Simulation summary

| formula | symmetry | system | lab value | method | remark | refr. index | optical birefringence |
|---|---|---|---|---|---|---|---|
| chalcopyrite AGSe | I-42d | - | refractive index = 2.8 (chalcopyrite), size of the birefringence = 0.033 (at 10600 nm) | HSE06+D3 | of the electrons alone, at long wavelengths | 2.63 | 0.0391 |
| Be2(BO3)(OH) | Pbca | - | refractive index = 1.59 (hambergite, at 589 nm, mean refractive index), size of the birefringence = 0.072 (hambergite, single crystal, at 589 nm, natural mineral) | HSE06+D3 | of the electrons alone, at long wavelengths | 1.59 | 0.0745 |
| fluorite-type barium fluoride | - | - | refractive index = 1.5 (rounded value) | r2SCANh | of the electrons alone, at long wavelengths | 1.49 | 0.000 |
| lithium metagermanate | Cmc21 | - | refractive index = 1.73 (orthorhombic, at 589 nm, single value) | BLYP | of the electrons alone, at long wavelengths | 1.73 | 0.0463 |
| HgIn2Te4 | I-42m | - | - | DFT (PBEsol) | of the electrons alone, at long wavelengths | 3.55 | 0.0904 |
| double perovskite strontium yttrium tantalate | - | - | - | r2SCAN meta-GGA | of the electrons alone, at long wavelengths | 2.01 | 0.00999 |
| Ti4Sm2BaO12 | Pm | - | - | DFT (PBE) | of the electrons alone, at long wavelengths | 2.43 | 0.0827 |
| orthorhombic gadolinium scandate | - | - | GdScO3 (Pnma): refractive index = 2.17 (film, ellipsometry at 400 nm) | HSE06 hybrid DFT | of the electrons alone, at long wavelengths | 2.05 | 0.0503 |
| wurtzite ZnS | P63mc | - | ZnS (wurtzite, P63mc): size of the birefringence = 0.02; ZnS (β, cubic, F-43m): refractive index = 2.368 (single crystal, at 589 nm) | revPBE+D3 | of the electrons alone, at long wavelengths | 2.40 | 0.0284 |
| beryllium aluminum silicate | P6/mcc | using the r²SCAN-relaxed structure | refractive index = 1.58 (beryl, single crystal, natural gem), size of the birefringence = 0.006 (beryl, single crystal, at 589 nm) | r2SCAN with independent particles and HSE06's gap, at long wavelengths | - | 1.54 | 0.00281 |
| wulfenite (lead(II) molybdate) | I41/a | - | refractive index = 2.26 (at 633 nm), size of the birefringence = 0.12 (wulfenite, single crystal, at 589 nm) | r2SCAN meta-GGA | of the electrons alone, at long wavelengths | 2.22 | 0.0887 |
| B1 rubidium chloride | - | geometry: r2SCAN-rVV10 | refractive index = 1.494 (at 589 nm) | r2SCAN+rVV10 with independent particles and HSE06's gap, at long wavelengths | - | 1.54 | 0.000 |
| rock-salt sodium fluoride | - | - | refractive index = 1.326 (single crystal, visible) | DFT (PBEsol) | of the electrons alone, at long wavelengths | 1.38 | 0.000 |
| CsCl-type thallium(I) bromide | - | - | refractive index = 2.302 (long-wavelength limit, n infinity) | HSE06 hybrid DFT | of the electrons alone, at long wavelengths | 2.27 | 0.000 |
| rock-salt rubidium iodide | - | - | refractive index = 1.67 (at 488 nm) | r2SCAN+D3 | of the electrons alone, at long wavelengths | 1.64 | 0.000 |
| rock-salt potassium chloride | - | r2SCAN-D4 optimized structure | refractive index = 1.4904 (at 589 nm, 293 K, relative to air) | r2SCAN meta-GGA | of the electrons alone, at long wavelengths | 1.50 | 0.000 |
| calcium gallate | Pna21 | - | CaGa2O4 (phase not stated): refractive index = 1.751 (at 589 nm, least principal value) | HSE06 hybrid DFT | of the electrons alone, at long wavelengths | 1.76 | 0.0398 |
| Ta4Ba5O15 | P-3m1 | using the r²SCAN-relaxed structure | - | r2SCAN with independent particles and HSE06's gap, at 589 nm | - | 2.11 | 0.0851 |
| geikielite (magnesium metatitanate) | - | using the r²SCAN-relaxed structure | refractive index = 2.19 (geikielite (hexagonal), mean index) | r2SCAN with independent particles and HSE06's gap, at 589 nm | - | 2.10 | 0.185 |
| alpha-dibismuth trimolybdenum dodecaoxide | - | - | - | HSE06 hybrid DFT | of the electrons alone, at long wavelengths | 2.10 | 0.132 |
| scheelite-type barium tungstate | - | - | refractive index = 1.84 (tetragonal, at 1064 nm) | HSEsol | of the electrons alone, at long wavelengths | 1.80 | 2.17e-05 |
| green phase Y211 | - | - | - | B3LYP | of the electrons alone, at long wavelengths | 2.05 | 0.0706 |
| MgGa2S4 | C2/c | on the r2SCAN structure | - | r2SCAN with independent particles and G0W0's gap, at 589 nm | - | 2.28 | 0.0575 |
| ferroelectric LiNbO3 | R3c | - | refractive index = 2.2 (average index), size of the birefringence = 0.09 (single crystal, at 589 nm) | PBE+D3 | of the electrons alone, at long wavelengths | 2.31 | 0.0522 |
| celestine (SrSO4) | Pnma | - | refractive index = 1.622 (celestine), size of the birefringence = 0.009 (celestine, at 589 nm, gamma minus alpha) | HSEsol | of the electrons alone, at long wavelengths | 1.63 | 0.0105 |
| X2-YSO | C2/c | - | refractive index = 1.8 (at 420 nm, at emission peak wavelength) | PBE0 | of the electrons alone, at long wavelengths | 1.77 | 0.0215 |
| rutile MnF2 | P42/mnm | on the r2SCAN+D3 structure | refractive index = 1.4 (single crystal, at 6000 nm), size of the birefringence = 0.029 (at 632 nm) | HSE06 hybrid DFT | on the structure from r²SCAN+D3, of the electrons alone, at long wavelengths | 1.52 | 0.0256 |
| orthorhombic copper germanate | Pmma | - | - | HSE06+D3 | of the electrons alone, at long wavelengths | 1.85 | 0.152 |
| potassium trimolybdate | C2/c | - | - | B3LYP | of the electrons alone, at long wavelengths | 1.68 | 0.0782 |
| α-NbO2 | I41/a | - | - | B3LYP | of the electrons alone, at long wavelengths | 2.62 | 0.286 |
| ZB gallium(III) arsenide | - | - | refractive index = 3.3 (zincblende, 300 K) | r2SCAN meta-GGA | of the electrons alone, at long wavelengths | 3.41 | 0.000 |
| rock-salt potassium iodide | - | - | refractive index = 1.6201 (cubic, at 10020 nm) | HSE06+D3 | of the electrons alone, at long wavelengths | 1.68 | 0.000 |